PW91 run on rhombohedral ScAlN2 (space group R3m, #160), ε_biax = +1.5% in the (10-10) plane finished: electron band mass = 1.96 m_e
PET-OMAD-S (machine-learned potential) run on monoclinic Na2In2GeS6 (space group Cc, #9), under uniaxial strain of +0.75% in the [100] direction finished: E_strain = 0.024 meV per atom, σ_uniaxial (tensile > 0) = 0.095 GPa
DFT-LDA run on rhombohedral WSTe (space group R3m, #160), external pressure of 2 GPa finished: calculated smallest valence-to-conduction band gap at the same k-point = 1.312 eV
PET-OMat-S (machine-learned potential) run on HfZr2NbO8 (space group P-4m2), -3% biaxial strain in the (110) plane finished: atomic volume = 10.8 A^3/atom
PET-MAD-S 1.6 (machine-learned potential) run on CdAs2SnS6, atomically thin sheet finished: formation energy from the elements = -0.26 eV/atom
WC run on B32 LiGa (remark: without LO-TO splitting) finished: maximum zone-center phonon frequency (no LO-TO splitting) = 381 1/cm
GGA-PBEsol run on CeZr (space group R-3m), +1.5% biaxial strain in the (0001) plane finished: unit cell dimension a = 3.255 angstrom, lattice parameter c = 15.93 angstrom, calculated density = 7.883 g/cc, avg. NN distance rNN = 3.253 angstrom, minimum first-shell coordination distance d_min of Ce = 3.253 angstrom, distance from Ce to its farthest first-shell neighbor = 3.255 angstrom
PBE+D3(BJ) run on trigonal TiPtSe2Te2 (space group P3m1, #156) finished: unit cell dimension a = 3.781 angstrom, lattice parameter c = 22.22 angstrom, calculated density = 7.923 g/cc, avg. NN distance rNN = 2.613 angstrom, minimum first-shell coordination distance d_min of Ti = 2.567 angstrom, distance from Ti to its farthest first-shell neighbor = 2.801 angstrom
GGA-PBEsol run on trigonal MgGeN2 (space group P3m1, #156) (remark: without LO-TO splitting) finished: maximum zone-center phonon frequency (no LO-TO splitting) = 817 1/cm
PBE+U run on monoclinic Ta2O5 (space group C2/m, #12) finished: atomic volume = 14.1 A^3/atom; vs measured: Ta2O5 (Pmmm): volume 12.73 Å³/atom (diffraction)
PET-OMat-S (machine-learned potential) run on hexagonal BaVS3 (space group P6_3/mmc, #194) finished: atomic volume = 22.4 A^3/atom; vs measured: volume 22.06 Å³/atom (diffraction)
DFT-LDA run on hexagonal MoReS2Se2 (space group P-6m2, #187) finished: electronic density of states near the Fermi level (within about 0.2 eV) = 0.538 states/eV per atom, highest spin magnetic moment among all atomic sites = 0.000 μB
PET-OMat-S (machine-learned potential) run on InGa4As5 (space group R3m) finished: atomic volume = 25.0 A^3/atom
r²SCAN run on monoclinic CsVAs2Te7 (space group C2, #5) finished: net magnetic moment μ = 0.18 μB per atom
GGA-PBEsol run on tetragonal In2PAs (space group P-4m2, #115), ε_biax = +1.6% in the (110) plane finished: E_strain = 2.808 meV per atom, avg. in-plane stress (+ = tension) = 1.163 GPa
GGA-PBE run on Mg2BVO6 (space group R3), -4.5% uniaxial strain along [11-20] finished: calculated band gap = 2.88 eV
GGA-PBEsol run on inverse perovskite Ti3InN, external pressure of 1.5 GPa finished: atomic volume = 14.2 A^3/atom
GFN1-xTB (tight binding) run on trigonal TaSi5C6 (space group P3m1, #156) finished: atomic volume = 11.7 A^3/atom
GGA-PBEsol run on TiSn2S6, atomically thin sheet finished: ionization potential (IP) = 6.37 eV
r²SCAN run on orthorhombic TiTaAl6 (space group Cmmm, #65), ε_biax = +1.5% in the (010) plane finished: unit cell dimension a = 5.487 angstrom, b = 8.499 angstrom, lattice parameter c = 5.491 angstrom, calculated density = 5.067 g/cc, avg. NN distance rNN = 2.741 angstrom, minimum first-shell coordination distance d_min of Ti = 2.744 angstrom
GGA-PBEsol run on Ge3Si3N8 (space group Cc), +3% biaxial strain in the (001) plane finished: electron band mass = 0.35 m_e
GGA-PBE run on Si3As4 (space group P63/m) finished: atomic volume = 25.5 A^3/atom
GGA-PBE run on trigonal HfZrTiN3 (space group P3m1, #156) finished: atomic volume = 11.3 A^3/atom
GFN1-xTB (tight binding) run on tetragonal InGa5Sc2N8 (space group P-42m, #111) finished: atomic volume = 11.9 A^3/atom
GGA-PBEsol run on TaRhCu2 (space group P4/mmm) finished: electronic density of states near the Fermi level (within about 0.2 eV) = 1.024 states/eV per atom, mean magnitude of the group velocity on the Fermi surface = 2.920 10⁵ m/s, isotropically averaged Drude plasma energy = 4.707 eV, intraband plasma energy for polarisation parallel to the basal plane = 5.142 eV, intraband plasma frequency ωp (E ∥ c) = 3.685 eV, ρ × λ (directional average) = 8.100 10⁻¹⁶ Ω m²
r2SCAN+D3(BJ)-ATM run on GaN, ε_biax = +1.5% in the (0001) plane finished: directional harmonic mean hole mass ⟨1/mh*⟩⁻¹ = 0.400 m_e, E_strain = 7.000 meV per atom, avg. in-plane stress (+ = tension) = 6.455 GPa; vs measured: unstrained GaN (hexagonal, P63mc): hole mass 0.6 m_e (298 K)
rigid-ion Morse (force field) run on TiSi2O6 (space group C222), -2.4% biaxial strain in the (100) plane finished: E_strain = 9.602 meV per atom, avg. in-plane stress (+ = tension) = -4.100 GPa
r²SCAN run on tetragonal GaBP2 (space group P-4m2, #115) finished: calculated smallest valence-to-conduction band gap at the same k-point = 0.986 eV
PET-MAD-S 1.6 (machine-learned potential) run on TiWCO (space group R3m) finished: lowest zone-center optical phonon frequency (negative if imaginary) = 126.3 1/cm
PET-OMAD-S (machine-learned potential) run on CuPt-ordered InGaP2 (space group R3m), +1% biaxial strain in the (0001) plane finished: E_strain = 2.069 meV per atom, avg. in-plane stress (+ = tension) = 1.429 GPa
MACE-MPA-0 (machine-learned potential) run on orthorhombic Cr2ZrTiN4 (space group Pmm2, #25) finished: formation energy from the elements = -1.06 eV/atom
GGA-PBEsol run on In2Al3P3As2 (space group R3m), +2.4% biaxial strain in the (0001) plane finished: atomic volume = 24.2 A^3/atom